KBrF6 (space group R-3m) by SevenNet-l3i5+D3(BJ) (machine-learned potential) → cell volume per atom 15.1 A^3/atom
monoclinic ordered Y2Se0.5Te2.5 (space group C2/m), on the lattice of Y4STe5 by DFT (PBEsol) → calculated band gap Eg 0.00 eV
trigonal Al3 In3 P5 Sb1 (space group P3m1), -3% biaxial strain in the (10-10) plane by DFT (PBEsol) → cell volume per atom 23.2 A^3/atom
rhombohedral Ag1 Br6 Cu1 Ir1 (space group R3), +2.4% biaxial strain in the (0001) plane by r2SCAN+D3(BJ)-ATM (remark: doubtful: the smearing may have much effect on the result) → magnetic moment per atom 0.11 μB/atom
cubic F3 In1 Ta1 (space group Pm-3m) by r2SCAN meta-GGA (remark: doubtful: a missing or small moment may come from starting with too little spin, or none) → theoretical density 7.495 g/cc, mean NN distance 2.315 Å, a-axis length 4.276 Å, mean Ta-site bond distance (CN = 6) 2.138 Å
SiO2 (space group P6222), +1.2% uniaxial strain along [0001] by Vashishta (force field) → cell volume per atom 13.4 A^3/atom [measured: unstrained SiO2 (P6222): volume = 13.23 Å³/atom (diffraction)]
orthorhombic Hf1 N1 V2 (space group Cmmm), on the lattice of HfTi2N by r2SCAN+rVV10 → density of states within about 0.2 eV of the Fermi energy 0.777 states/eV per atom, ⟨vF⟩ 2.712 10⁵ m/s, spin polarisation near the Fermi level 15.33 %, max. atomic spin moment ms 0.499 μ_B
orthorhombic Cd1 Sn1 Te4 Zn2 (space group Ama2) by HSE06 hybrid DFT (remark: doubtful: it includes the strain energy of another functional's geometry) → configurational energy (I-4 ordering taken as zero) 4.864 meV per atom
Pb3TaTi2O9 (space group P-3m1) by MS-B86bl → density of states within about 0.4 eV of the Fermi energy 0.258 states/eV per atom
tetragonal ordered Ge0.5Sn0.5PbC (space group I-4m2) by DFT (PBEsol) → density of states within about 0.2 eV of the Fermi energy 0.425 states/eV per atom
MgGeZn2O4 (space group I-42m) by MACE-MPA-0 (machine-learned potential) → C11 132.0 GPa, C12 95.88 GPa, C13 93.92 GPa, C33 124.5 GPa, C44 -620.8 GPa
trigonal Hf1 Pt2 Se5 Te1 (space group P3m1), -1.5% biaxial strain in the (0001) plane by r2SCAN+rVV10 → calculated band gap Eg 0.00 eV